{"formula": "(001)-oriented IrTe2 surface", "sg": "#12", "case": "8.8 Å thick film", "xc": "PBE", "work function [eV]": 4.5, "lab value": "IrTe2 (P-3m1): work function 5.3 eV (single crystal, (001) face, 298 K, photoemission secondary-electron edge)"}
{"formula": "(010)-oriented Ba2SrSi6 surface", "sg": "#12", "case": "8.0 Å thick film", "xc": "r2SCAN+D4+SOC", "remark": "doubtful: it includes the strain energy of another functional's geometry", "surface energy [J/m2]": 0.6}
{"formula": "MnZn", "sg": "Pm-3m", "case": "(110) surface, 4.2 Å film", "xc": "LDA", "net magnetic moment [μB/atom]": 1.6}
{"formula": "In2Ga3AlP6", "sg": "#156", "case": "neutral Ga vacancy (VGa) (site 3 of 3), supercell of 36 atoms", "xc": "RPBE+D3", "remark": "doubtful", "net spin moment of the cell [μB]": 0.125, "largest spin moment on one atom [μB]": 0.029}
{"formula": "PtSiS", "sg": "P213", "case": "(001) surface, 11.7 Å film", "xc": "PBE", "ionization energy [eV]": 5.5}
{"formula": "ordered Sn0.5Si1.5GeC", "sg": "#25", "case": "As at the Ge position (AsGe) (2-fold site), +3% biaxial strain in the (001) plane (indexed on the ordered cell), 1 in 8", "xc": "PET-MAD-S 1.6 (machine-learned potential)", "substitution energy [eV]": -0.2}
{"formula": "Nb3Te4", "sg": "#176", "case": "neutral antisite Te on the Nb sublattice (TeNb), Nb-rich environment, 28 atoms per supercell", "xc": "r2SCAN", "formation energy [eV]": 3.6}
{"formula": "Ti2Sn2S5Te3", "sg": "Pm", "xc": "LDA+SOC", "remark": "doubtful: the average over energy may be far from the value at the Fermi level itself, and can even change the other way", "density of states within about 0.4 eV of the Fermi level [states/eV per atom]": 0.389}